Au3CuSn2Sb2 (space group P2), 2 + 2 superlattice / r2SCAN / E$_{form}$: 0.0 eV/atom
TaAsP (space group Pmmn), 2 + 2 superlattice / PET-OMAD-S (machine-learned potential) / E$_{form}$: -0.5 eV/atom
ordered Hf$_{0.5}$Zr$_{0.5}$TiNbN$_{3}$ (space group P3m1), (2,2) superlattice / PBE (remark: doubtful: it includes the strain energy of another functional's geometry) / E$_{form}$: -1.4 eV/atom
Hf$_{2}$ZrSnH$_{8}$ (space group R$\bar{3}$m), (1,1) superlattice / LDA (remark: doubtful: it includes the strain energy of another functional's geometry) / E$_{form}$: -0.5 eV/atom
ordered LaTeBr$_{0.5}$Cl$_{0.5}$ (space group P2$_{1}$/c), (2,2) superlattice / PBE / E$_{form}$: -1.9 eV/atom
Fe$_{2}$PdNi (space group P4/mmm) / LAK (remark: doubtful: it includes the strain energy of another functional's geometry) / E$_{form}$: 0.0 eV/atom
GaAlNAs (space group P3m1) / SCAN (remark: doubtful: it includes the strain energy of another functional's geometry) / E$_{form}$: -0.3 eV/atom
PtRuNi$_{2}$Si$_{4}$ (space group Pm) / revPBE (remark: doubtful: it includes the strain energy of another functional's geometry) / E$_{form}$: -0.5 eV/atom
AlGaCO (space group R3m), (2,2) superlattice / PBEsol / E$_{form}$: -0.8 eV/atom
ordered In$_{0.5}$Al$_{0.5}$Sb$_{0.25}$As$_{0.25}$P$_{0.5}$ (space group Pmm2), (1,1) superlattice / PBEsol / E$_{form}$: -0.3 eV/atom
Sn2S3Se (space group P3m1) / r2SCAN+D3(BJ) (remark: doubtful: it includes the strain energy of another functional's geometry) / E$_{form}$: -0.5 eV/atom
YAuSn (space group P63mc) / PBE / E$_{form}$: -0.8 eV/atom
Pd4BiAs2PBr4 (space group P1), 1 + 1 superlattice / PW91 (remark: doubtful: it includes the strain energy of another functional's geometry) / E$_{form}$: -0.2 eV/atom
kesterite copper zinc tin selenide / PW91 / E$_{form}$: -0.3 eV/atom [observed: formation enthalpy = -392 kJ/mol (calorimetry of direct synthesis from the elements)]
In$_{4}$AlGaN$_{6}$ (space group Pm), (1,1) superlattice / PBE (remark: doubtful: it includes the strain energy of another functional's geometry) / E$_{form}$: -0.1 eV/atom
AlGaPAs (space group P3m1), 3 + 3 superlattice / PBEsol / E$_{form}$: -0.4 eV/atom